First-principles data

At the DFT-r2SCAN level, TiSi [Cmmm] (-1.5% (001) biaxial strain) shows an average volume per atom of 14.1 Å³/atom.
At the MACE-MPA-0 (machine-learned potential) level, NiAuSn8 [C222] shows an average volume per atom of 24.7 Å³/atom.
According to SevenNet-l3i5 (machine-learned potential), Hf2Nb2Si3Ge [Pm] has an average volume per atom of 16.6 Å³/atom.
At the AM05 level, SnGe2 [P-6m2] shows an average volume per atom of 27.0 Å³/atom.
At the PET-OMAD-S (machine-learned potential) level, CdPbAs2 [Aem2] shows an average volume per atom of 29.5 Å³/atom.
At the rev-vdW-DF2 level, ZnO [P4/nmm] shows an average volume per atom of 13.8 Å³/atom. In the lab, ZnO (P63mc) shows a volume of 11.90 Å³/atom (293 K, diffraction).
According to DFT-PBEsol, GaAl3N4 [P-43m] has an average volume per atom of 10.7 Å³/atom.
According to DFT-PBE, SnSi5C6 [P3m1] (-2.4% (0001) biaxial strain) has an average volume per atom of 10.9 Å³/atom.
According to MACE-MPA-0 (machine-learned potential), marcasite-type OsAs2 (+1.5% (010) biaxial strain) has an average volume per atom of 17.6 Å³/atom. Experiment gives unstrained OsAs2 (Pnnm) a volume of 16.66 Å³/atom (298 K, diffraction).
According to DFT-PBEsol, C15 HfV2 has an average volume per atom of 15.8 Å³/atom. When HfV2 (Fd-3m) is measured, the volume is 16.87 Å³/atom (diffraction).
At the DFT (LDA) level, ScInAlN3 [Cm] (Cm chemical order, 57% hetero-pairs) shows an average volume per atom of 12.8 Å³/atom.
According to PET-MAD-S 1.6 (machine-learned potential), SnGe2Si [Cm] (Cm chemical order, 50% hetero-pairs) has an average volume per atom of 25.0 Å³/atom.
According to rev-vdW-DF2, MoSSe [P-3m1] has an average volume per atom of 19.1 Å³/atom.
At the DFT-PBE level, Dy4Ni3Ge7P [Pmm2] shows an average volume per atom of 18.4 Å³/atom.
According to PET-OMAD-S (machine-learned potential), BaSrHf2O6 [I-42m] (+2% (110) biaxial strain) has an average volume per atom of 14.3 Å³/atom.
According to DFT-r2SCAN, TiWSi4 [Amm2] has an average volume per atom of 13.9 Å³/atom.
According to MACE-MPA-0 (machine-learned potential), MnRuPtCo [P4mm] (remark: not the ground state) has an average volume per atom of 13.6 Å³/atom.
At the PBE+D3(BJ) level, MoVS2Se2 [P-6m2] shows an average volume per atom of 18.2 Å³/atom.
According to GFN1-xTB (tight binding), SiGe [P3m1] has an average volume per atom of 23.1 Å³/atom.
At the r²SCAN+rVV10 level, SbBN2 [R3m] shows an average volume per atom of 10.5 Å³/atom.
At the DFT-PBEsol level, Co2Cu3 [R-3m] (-3% (0001) biaxial strain) shows an average volume per atom of 10.5 Å³/atom.
At the DFT-PBEsol level, CoTl3 [P4_2/mnm] shows an average volume per atom of 22.2 Å³/atom.
According to MACE-MPA-0 (machine-learned potential), InAlPSb [R3m] has an average volume per atom of 27.4 Å³/atom.
According to DFT-r2SCAN, Si4CSn3 [Pm] has an average volume per atom of 22.0 Å³/atom.
At the MACE-MPA-0 (machine-learned potential) level, RhCu [Cmmm] shows an average volume per atom of 13.5 Å³/atom.
At the PBE+D3(BJ)-ATM level, Pt2SnTe6 [P-3m1] (-3% uniaxial strain along [1-100]) shows an average volume per atom of 26.0 Å³/atom.
According to MACE-MPA-0 (machine-learned potential), Ru5Pt [Pmmn] has an average volume per atom of 14.1 Å³/atom.
According to DFT-PBE, vacancy-ordered double perovskite Rb2SnBr6 [Fm-3m] (+1% (110) biaxial strain) has an average volume per atom of 37.5 Å³/atom.
At the DFT-PBE level, H2ZrMoO6 [R-3] shows an average volume per atom of 9.3 Å³/atom.
At the DFT-PBEsol level, Ti3MoN2 [C2] shows an average volume per atom of 12.2 Å³/atom.
At the PET-MAD-S 1.6 (machine-learned potential) level, Mg4SSe3 [Cm] shows an average volume per atom of 25.4 Å³/atom.
According to DFT-PBE, MgSiN2 [P3m1] (pressure: 3 GPa) has an average volume per atom of 10.9 Å³/atom.